Computed values

BiAuS2 (space group P3121) was studied in r2SCAN+rVV10, where its bulk modulus equals 32 GPa. ullmannite-type PdSbSe was studied in DFT-PBE, where its atomic volume equals 22.1 Å^3/atom. In experiments on it, the volume is 21.02 Å³/atom (diffraction). hexagonal Ca2NiIrI (space group P-6m2, #187) was studied in DFT-r2SCAN, where its theoretical density equals 6.09 g/cc, its decomposition energy ΔEd (compound minus competing phases) equals -19 meV/atom, its E_coh per atom equals 4.27 eV atom⁻¹ and its N(EF) equals 0.49 per eV per atom. orthorhombic ScVNi2Si2 (space group Pmn2_1, #31) was studied in DFT-PBE, where its atomic volume equals 13.5 Å^3/atom. cubic MgMnNiGa (space group F-43m, #216) was studied in DFT-PBE, where its largest local moment equals 3.47 μ_B, its μ0M equals 0.79 T, its magnitude of the spin polarization at the Fermi level equals 36 % and its energy of the lowest non-ferromagnetic order relative to the ferromagnetic state equals 61 meV per magnetic atom. Within r2SCAN+U, CuCo(SeO3)2 (space group P21/c) is found to have a maximum spin polarization of the current over all directions of 0.0 %, a maximum altermagnetic spin splitting of 0.00 eV, a mean altermagnetic spin-splitting energy ⟨ΔE⟩ of 0.000 eV and an energy gain of the most stable altermagnetic configuration over the lowest non-altermagnetic one of -2.1 meV per magnetic atom. RbNaCu6S4 (space group Cm) was studied in DFT-r2SCAN, where its atomic volume equals 17.5 Å^3/atom. Within DFT-PBE, LaNiGeH (space group Cc) (element: H) is found to have a theoretical band gap after complete H removal of 0.00 eV. Within DFT-r2SCAN, orthorhombic HfONH (space group Pnma, #62) is found to have a ΔHf of -2.05 eV atom⁻¹. tetragonal Pa2N2Po (space group I4/mmm, #139) was studied in DFT-r2SCAN (remark: the magnetic order is undecided), where its largest local moment equals 0.63 μ_B, its μ0M equals 0.23 T, its magnitude of the spin polarization at the Fermi level equals 100 % and its energy of the lowest non-ferromagnetic order relative to the ferromagnetic state equals 3 meV per magnetic atom. trigonal TiSeI (space group P3m1, #156) was studied in r2SCAN+rVV10, where its theoretical density equals 5.31 g/cc, its decomposition energy ΔEd (compound minus competing phases) equals 92 meV/atom, its E_coh per atom equals 4.12 eV atom⁻¹ and its N(EF) equals 0.53 per eV per atom. Within r2SCAN+U, tetragonal Ni4MnO5 (space group I4/m, #87) is found to have a theoretical band gap of 2.32 eV.